Calculated properties

wolframite-type magnesium tungsten oxide (ε_biax = +1.6% in the (100) plane) was studied in DFT (PBEsol) (remark: without LO-TO splitting), where its highest zone-center phonon equals 894 cm⁻¹. In the lab, unstrained MgWO4 (wolframite, P2/c) shows a highest zone-centre phonon of 916.8 cm⁻¹ (single crystal, Raman scattering). zinc-blende AlP (F-43m) was studied in WC, where its theoretical smallest direct gap equals 3.000 eV. Experimentally, AlP (F-43m) has a smallest direct gap of 3.6 eV (298 K). Within SevenNet-0 (machine-learned potential), InGa2AlO6 (R3) is found to have a volume of 10.5 Å³ per atom. HfAl (P4/mmm) was studied in DFT (PBEsol), where its volume equals 18.5 Å³ per atom. Nb2AlC MAX phase was studied in DFT (PBE), where its formation energy equals -0.60 eV per atom. TiCoGa5 (P4/mmm) (pressurized to 3 GPa) was studied in CHGNet 0.3.0 (machine-learned potential), where its volume equals 14.9 Å³ per atom. mercuric sulfide (P63mc) (ε_biax = -0.5% in the (10-10) plane) was studied in DFT (PBEsol), where its lattice constant c equals 13.53 Å, its density equals 7.595 g/cm³, its mean distance to the nearest neighbour equals 2.545 Å, its shortest distance from S to its first shell of neighbours equals 2.544 Å, its longest distance from S to its first shell of neighbours equals 2.554 Å and its strain normal to the (10-10) plane equals 0.601 %. In experiments on unstrained HgS (trigonal, red, P3121), the density is 8.1 g/cm³ (293 K). Within rev-vdW-DF2, Ge2Ga2Te5 (P-3m1) (ε_biax = -2.4% in the (0001) plane) (remark: doubtful) is found to have a density of states within about 0.2 eV of the Fermi level of 0.428 states/eV per atom and an energy relative to the unstrained cell of 8.182 meV/atom. Within r2SCAN+rVV10, TaGe (F-43m) is found to have a volume of 24.5 Å³ per atom. Within DFT (PBEsol), rocksalt lead(II) selenide (ε_biax = +1% in the (111) plane) is found to have an energy relative to the unstrained cell of 1.348 meV/atom and a mean in-plane stress, positive in tension of 0.712 GPa. Hg3Zn3S5Se (P3m1) (ε_biax = +1% in the (0001) plane) was studied in Stillinger-Weber (force field), where its volume equals 23.0 Å³ per atom. GeSi2O6 (C222) was studied in DFT (PBE), where its electron effective mass equals 0.54 electron masses. Within SevenNet-0 (machine-learned potential), InB3P2Sb2 (R3m) is found to have a shear modulus (Hill average) of 27.80 GPa, a Young's modulus (Hill average) of 75.35 GPa, an elastic constant C11 of 122.1 GPa, an elastic constant C12 of 58.44 GPa, an elastic constant C13 of 63.40 GPa and an elastic constant C33 of 180.9 GPa. Within r2SCAN meta-GGA, CSi7 (Amm2) is found to have a lowest optical phonon at the zone centre (negative if imaginary) of 106.0 cm⁻¹. Within rev-vdW-DF2, TaVS5 (Cmcm) (at 6 GPa) is found to have a density of states within about 0.4 eV of the Fermi level of 0.505 states/eV per atom. CSi5 (I-4m2) (+0.75% shear strain between [100] and [001]) was studied in PET-OMat-S (machine-learned potential), where its energy relative to the unstrained cell equals 0.273 meV/atom and its shear stress equals 0.657 GPa.